Simulation summary

Formula; Symmetry; Case; Functional; Result; experiment
KCaBiI6; P312; -; DD-RSH-CAM; calculated minimum direct band gap 4.578 eV; -
monoclinic In3GaP3As; Pm; (001) in-plane biaxial strain of -2.25%, no out-of-plane cell relaxation; r2SCAN50; calculated minimum direct band gap 3.725 eV; -
NaCdP; F-43m; -; LC-ωPBE; calculated minimum direct band gap 5.417 eV; -
tetragonal Ba3Ti2S7; I4/mmm; in the Ba3Hf2S7 lattice; HSE06 hybrid DFT; calculated minimum direct band gap 0.951 eV; -
tetragonal RuIn3; P4_2/mnm; (110)-plane biaxial strain: +2.4%; HSE06 hybrid DFT; calculated minimum direct band gap 0.864 eV; -
tetragonal Au2GaBS4; I-4; -; HISS; calculated minimum direct band gap 2.227 eV; -
tetragonal GaAl2N3; P4/nmm; (110)-plane biaxial strain: +1.2%; DD-RSH-CAM; calculated minimum direct band gap 4.301 eV; GaAl2N3 (alloy, P63mc): band gap 4.87 eV (film, optical transmittance and reflectance)
orthorhombic YSc2GaN4; Pmm2; in the YIn2GaN4 lattice; mTASK; calculated minimum direct band gap 4.042 eV; -
monoclinic ZrTi2SnS8; P2/m; (001) in-plane biaxial strain of +1.5%, no out-of-plane cell relaxation; HSE06+D3(BJ); calculated minimum direct band gap 1.251 eV; -
As2Se3; C2/m; +3% uniaxial strain along [100]; rVV10; calculated minimum direct band gap 0.579 eV; unstrained As2Se3 (phase not stated): smallest direct gap 2.2 eV (single crystal, optical absorption and photoconduction)
wurtzite GaP; -; -; evGW0@PBEsol; calculated minimum direct band gap 2.267 eV; GaP (P63mc): band gap 2.19 eV (nanostructure, film, 10 K, photoluminescence excitation)
tetragonal BiCuSeO; P4/nmm; (001)-plane biaxial strain: -0.75%; r2SCAN0; calculated minimum direct band gap 2.439 eV; -
orthorhombic BiTaO4; Cmc2_1; -; r2SCAN meta-GGA; calculated minimum direct band gap 3.587 eV; BiTaO4 (P-1): band gap 3.06 eV (powder, UV-vis diffuse reflectance)
theta-Al2O3; -; +2.4% [100] uniaxial strain; DFT (PBEsol); calculated minimum direct band gap 4.706 eV; unstrained Al2O3 (α, R-3c): band gap 8.7 eV (single crystal)
rhombohedral Pb2CdSnTe4; R3m; +2% [0001] uniaxial strain; HSE06 hybrid DFT; "calculated minimum direct band gap 1.087 eV; strain energy 0.809 meV atom⁻¹; uniaxial stress (+ tensile, − compressive) 0.459 GPa"; -
rhombohedral CsRbSn2O3; R-3m; -; DD-r2SCANH; calculated minimum direct band gap 2.526 eV; -